{"compound": "Sn3Si", "space_group": "P-4m2", "method": "DFT (PBEsol)", "bulk modulus B [GPa]": 50}
{"compound": "rock-salt tin telluride", "system": "(0 0 1) face, 15.7 Å film", "method": "DFT (PBEsol)", "calculated direct band gap [eV]": 0.211, "expt.": "bulk SnTe (Fm-3m): band gap = 0.2 eV"}
{"compound": "InGa2Al3P6", "space_group": "Cm", "method": "DFT (PBEsol)", "lattice parameter a [Å]": 14.52, "lattice constant b [Å]": 3.900, "unit-cell edge length c [Å]": 9.292, "crystallographic density Dx [g/cc]": 3.417, "⟨dNN⟩ [Å]": 2.370, "interaxial angle β in the conventional cell [degrees]": 105.8}
{"compound": "hcp aluminum", "system": "(101̄0) face, 7.4 Å film", "method": "DFT (PBE)", "work function Φ [eV]": 4.25, "expt.": "Al (fcc, Fm-3m): work function = 4.08 eV"}
{"compound": "BiPdHf", "space_group": "I4mm", "system": "neutral hafnium antisite on the bismuth site (Hf_Bi), 27-atom cell", "method": "DFT (PBE)", "average outward breathing displacement of the defect's nearest neighbours [Å]": -0.083, "largest displacement of a host atom [Å]": 0.221}
{"compound": "Ta2Nb3P5", "space_group": "P-6m2", "system": "neutral P vacancy (site 2 of 3), 30-atom cell", "method": "DFT (PBEsol)", "calculated HOMO-LUMO energy gap ΔEHL [eV]": 0.000}
{"compound": "SnSb₂Te₄", "space_group": "R3̄m", "system": "nanosheet, 2 layers", "method": "DFT (PBEsol)", "electron affinity [eV]": 4.40}
{"compound": "Sr3CrN3", "space_group": "P63/m", "system": "(0001) surface, 13.1 Å film", "method": "PET-OMat-S (machine-learned potential)", "surface energy [J/m2]": 0.47}